DFT results

| crystal | space group | case | functional | remark | result | lab value |
|---|---|---|---|---|---|---|
| ordered CdS₀.₅Se₀.₅ | Pmn2₁ | - | Stillinger-Weber (force field) | - | mean atomic volume 26.2 Å^3/atom | - |
| ordered Ba₀.₅Ca₀.₅TiO₃ | Imm2 | -2% uniaxial strain along [100] | PBE | - | mean strain normal to the load axis 0.270 % | - |
| ordered VTa₀.₅Nb₀.₅C₂ | C2/m | - | PET-OMat-S (machine-learned potential) | - | isotropic shear modulus μ (Hill approximation) 177.1 GPa; Young's modulus (Voigt–Reuss–Hill average) 439.1 GPa; VRH Poisson's ratio 0.240; polycrystalline P-wave velocity 7.753 km/s; transverse elastic wave velocity in the polycrystal 4.536 km/s; Debye temperature (elastic) 690.0 K | - |
| KLaZr2Se6 | P4/mmm | at 6 GPa | PBEsol | - | ΔV/V -7.532 % | - |
| ScLuCaTe₂Se₂ | P2/m | - | PBEsol | - | heat of formation -1.58 eV atom⁻¹ | - |
| Cd2ScAl3O8 | R-3m | - | MACE-MPA-0 (machine-learned potential) | without LO-TO splitting | highest optical phonon frequency at Γ 696 cm⁻¹ | - |
| filled skutterudite Fe₄LaP₁₂ | - | - | PBEsol | - | mean atomic volume 13.7 Å^3/atom | volume = 14.13 Å³/atom (diffraction) |
| GaAlNP | Cm | - | MACE-MPA-0 (machine-learned potential) | - | isotropic shear modulus μ (Hill approximation) 46.78 GPa; Young's modulus (Voigt–Reuss–Hill average) 122.1 GPa; VRH Poisson's ratio 0.305; empirical Vickers hardness estimate 7.064 GPa; polycrystalline P-wave velocity 6.605 km/s; transverse elastic wave velocity in the polycrystal 3.496 km/s | - |
| Ba2SrTi3O9 | P-3m1 | - | PBEsol | without LO-TO splitting | highest optical phonon frequency at Γ 767 cm⁻¹ | - |
| GdYO2 | R3m | - | revPBE | - | average band velocity magnitude at EF 1.607 10⁵ m/s; largest on-site spin moment 6.772 μ_B | - |
| Ni₂CoSi₆ | I4/mmm | - | SevenNet-l3i5 (machine-learned potential) | - | heat of formation -0.42 eV atom⁻¹ | - |
| Ni2In-type Rb₂S | - | - | SevenNet-l3i5+D3(BJ) (machine-learned potential) | - | mean atomic volume 32.5 Å^3/atom | Rb2S (Fm-3m): volume = 37.31 Å³/atom (diffraction) |